Calculated properties

Task: estimate the PBE result for tetragonal KLiTe [P4/nmm] (+2% biaxial strain in the (001) plane, other dimensions held).
Answer: avg. NN distance r_NN 3.126 angstrom, minimum first-shell distance around K 3.572 angstrom and largest K–ligand distance in the first coordination shell 3.659 angstrom

Task: estimate the PBEsol result for tetragonal NaAlH4 [P42/nmc] (remark: doubtful).
Answer: volume per atom 12.6 A^3/atom
As measured, NaAlH4 (I41/a) has a volume of 11.92 Å³/atom (diffraction).

Task: estimate the PBE result for hexagonal ZrSiO4 [P63mc].
Answer: volume per atom 23.8 A^3/atom
Measurements on ZrSiO4 (I41/amd) find a volume of 10.99 Å³/atom (diffraction).

Q: What does HSEsol give for AlB2N2P [P3m1]?
A: The calculated band gap E_g is 1.41 eV.

Q: What does SevenNet-0 (machine-learned potential) give for tetragonal Mn5PtNi4 [P4/mmm]?
A: The arithmetic mean of the Voigt and Reuss shear moduli is 27.99 GPa, the Hill-averaged Young's modulus is 79.32 GPa, the elastic tensor component C11 is 172.3 GPa, the elastic tensor component C12 is 144.9 GPa, the elastic tensor component C13 is 158.5 GPa and the elastic tensor component C33 is 178.1 GPa.

Task: estimate the MACE-MPA-0 (machine-learned potential) result for orthorhombic Nb2O5 [Pbam].
Answer: volume per atom 17.7 A^3/atom
In experiments on Nb2O5 (C2/c), the volume is 11.91 Å³/atom (diffraction).

Q: What does PBE give for a two-dimensional structure of VS2 (on the lattice of WS2)?
A: The magnetic moment per atom is 0.32 μ_B/atom.

Q: What does PBEsol give for Chevrel-phase LiMo6Se8 [R-3] (-1.5% biaxial strain in the (0001) plane)?
A: The unit-cell parameter a is 9.365 angstrom, the unit-cell parameter c is 11.43 angstrom, the density is 6.970 g/cm³, the avg. NN distance r_NN is 2.525 angstrom, the minimum first-shell distance around Se is 2.519 angstrom and the largest Se–ligand distance in the first coordination shell is 2.621 angstrom.

Q: What does PBE give for rhombohedral MgAl2SnO6 [R32]?
A: The m_h* (harmonic average over directions) is 0.632 m0.

Task: estimate the PBEsol result for Hf2Zr3O10 [R-3m] (at 4 GPa).
Answer: volume strain ε_V -1.469 %

Task: estimate the PBE result for tetragonal Sr2BiTaO6 [P4/mmm] (remark: doubtful).
Answer: average DOS within approximately ±0.2 eV of the Fermi level 0.097 states/eV per atom

Task: estimate the PBEsol result for monoclinic Ta3NbC4 [C2/m].
Answer: average DOS within approximately ±0.2 eV of the Fermi level 0.335 states/eV per atom

Q: What does PBE give for orthorhombic Co3NiSi8 [Pmmm]?
A: The volume per atom is 12.9 A^3/atom.

Q: What does AIREBO (force field) give for cubic diamond (C) (+2% biaxial strain in the (001) plane, other dimensions held)?
A: The strain energy is 16.33 meV atom⁻¹ and the average in-plane stress (tensile positive) is 22.07 GPa.

Q: What does LDA give for hexagonal FeWN2 [P-6m2]?
A: The magnetic moment per atom is 0.00 μ_B/atom.

Task: estimate the PBE result for monoclinic Zr3SiO8 [P2/m].
Answer: density 5.031 g/cm³, avg. NN distance r_NN 1.968 angstrom, unit-cell parameter a 4.715 angstrom, lattice constant b 3.166 angstrom, unit-cell parameter c 9.505 angstrom and β angle of the conventional unit cell 91.57 °

Task: estimate the PET-OMAD-S (machine-learned potential) result for monoclinic ScAl2B5P8 [Cm].
Answer: K_0 100 GPa

Task: estimate the CHGNet 0.3.0 (machine-learned potential) result for Fe3Se4 [C2/m] (-0.8% biaxial strain in the (010) plane).
Answer: volume per atom 16.4 A^3/atom
Measurements on unstrained Fe3Se4 (C2/m) find a volume of 17.70 Å³/atom (diffraction).

Task: estimate the PET-OMat-S (machine-learned potential) result for rhombohedral Ta5V2C6Si [R3m] (remark: without LO-TO splitting).
Answer: top zone-centre optical mode 665 cm^-1

Task: estimate the RPBE result for hexagonal Li6CSe [P-6m2].
Answer: average DOS within approximately ±0.2 eV of the Fermi level 0.099 states/eV per atom

Task: estimate the PBE+D3(BJ) result for rhombohedral In2SSeTe [R3m] (on the lattice of Sb2SSeTe).
Answer: avg. NN distance r_NN 2.740 angstrom

Task: estimate the PW91 result for tetragonal Sr2ZrNbO6 [P4/mmm].
Answer: average DOS within approximately ±0.2 eV of the Fermi level 0.211 states/eV per atom

Q: What does SevenNet-l3i5 (machine-learned potential) give for Sb2SiO5 [Cmc21]?
A: The lowest optical-branch frequency at the BZ center (negative for an imaginary mode) is -32.54 cm^-1.

Q: What does PBE give for hexagonal LiBeBi [P63/mmc]?
A: The K_0 is 34 GPa.

Q: What does PET-OMat-S (machine-learned potential) give for tetragonal LaYGa2O6 [P4/mmm] (at 9 GPa)?
A: The volume per atom is 11.1 A^3/atom.

Q: What does PBE+D3(BJ) give for monoclinic Sb4S2TeSeI4 [Pm] (+2.4% shear strain between [010] and [100])?
A: The m_h* (harmonic average over directions) is 1.627 m0, the strain energy is 0.349 meV atom⁻¹ and the τ is 0.156 GPa.

Q: What does PBE give for AlTaO4 [C2/m] (-0.5% uniaxial strain along [010])?
A: The volume per atom is 12.1 A^3/atom.
As measured, unstrained AlTaO4 (C2/m) has a volume of 11.73 Å³/atom (diffraction).

Q: What does r2SCAN+SOC give for HfGeO4 [I41/a]?
A: The volume per atom is 10.3 A^3/atom.
Experiment gives it a volume of 10.34 Å³/atom (diffraction).

Task: estimate the LDA result for MnSe [Pmc21].
Answer: volume per atom 21.5 A^3/atom
In the lab, MnSe (P63mc) shows a volume of 24.70 Å³/atom (diffraction).

Q: What does GFN1-xTB (tight binding) give for rock-salt AgCl [Fm-3m] (+4.5% shear strain between [001] and [110])?
A: The calculated minimum direct energy gap is 3.123 eV.
Measurements on unstrained AgCl (Fm-3m) find a smallest direct gap of 5.1 eV (roughly, at an unstated temperature, from the absorption edge).

Q: What does PBE give for orthorhombic NbW [Cmmm]?
A: The lowest optical-branch frequency at the BZ center (negative for an imaginary mode) is 162.0 cm^-1.

Q: What does WC give for monoclinic WCrB8 [C2/m] (+2.4% biaxial strain in the (010) plane)?
A: The average DOS within approximately ±0.2 eV of the Fermi level is 0.105 states/eV per atom.